Simulation summary

Task: estimate the revTPSS result for LaYLu2O6 (Pm) (+2% uniaxial strain along [100], other dimensions held).
Answer: calculated band gap 3.54 eV

Q: What does HSE06 give for GeSe (P63mc)?
A: The calculated band gap is 1.30 eV.
When GeSe (orthorhombic distorted rocksalt, Pnma) is measured, the band gap is 1.1 eV.

Task: estimate the GW (G0W0@PBEsol) result for MgSiN2 (R3m) (+3% biaxial strain in the (0001) plane).
Answer: calculated band gap 2.61 eV
In experiments on unstrained MgSiN2 (Pna21), the band gap is 5.6 eV (X-ray emission and absorption).

Task: estimate the optB88-vdW result for Cu2MnSn (Cmcm) (-2.25% biaxial strain in the (100) plane).
Answer: calculated band gap 0.00 eV

Q: What does LDA give for YNbO4 (P2/c) (-1% biaxial strain in the (010) plane)?
A: The calculated band gap is 3.36 eV.
In experiments on unstrained YNbO4 (C2/c), the band gap is 4.4 eV (transmittance).

Q: What does optB88-vdW give for CuBiH4 (Cmmm) (at 8 GPa)?
A: The calculated band gap is 0.00 eV.

Task: estimate the HSE06@PBE result for WMoTe4 (P-6m2) (-1.5% biaxial strain in the (0001) plane).
Answer: calculated band gap 1.06 eV

Q: What does PBEsol give for PtAl2 (I4/mmm) (-1% biaxial strain in the (001) plane)?
A: The calculated band gap is 0.00 eV.
Measurements on unstrained PtAl2 (Fm-3m) find a band gap of 0 eV (a metal, no gap).

Q: What does PBE0 give for calcite-type SrCO3 (R-3c)?
A: The calculated band gap is 7.42 eV.

Q: What does r2SCAN give for wurtzite AlN (P63mc)?
A: The calculated band gap is 4.94 eV.
Experiment gives it a band gap of 6.2 eV (wurtzite, 298 K).

Task: estimate the HSE06 result for CsPbI3 (Pm-3m) (at 2 GPa).
Answer: calculated band gap 1.02 eV

Q: What does PBE+D3(BJ) give for BiSbS4 (P-6m2)?
A: The calculated band gap is 0.00 eV.

Q: What does HSE06@PBE give for Cs2Sn2Cl3Br3 (P4mm)?
A: The calculated band gap is 1.10 eV.
In the lab, CsSnCl1.5Br1.5 (alloy, Pm-3m) shows a band gap of 2.26 eV (diffuse reflectance).

Task: estimate the PBEsol result for K2ClI (R-3m).
Answer: calculated band gap 3.61 eV

Task: estimate the LAK result for GaAl3Sb4 (Pmm2) (at 8 GPa).
Answer: calculated band gap 0.00 eV

Q: What does PBE0@PBE give for alpha-AgSbS2 (C2/c) (-0.75% uniaxial strain along [001])?
A: The calculated band gap is 2.82 eV.
When unstrained AgSbS2 (miargyrite, C2/c) is measured, the band gap is 1.7 eV.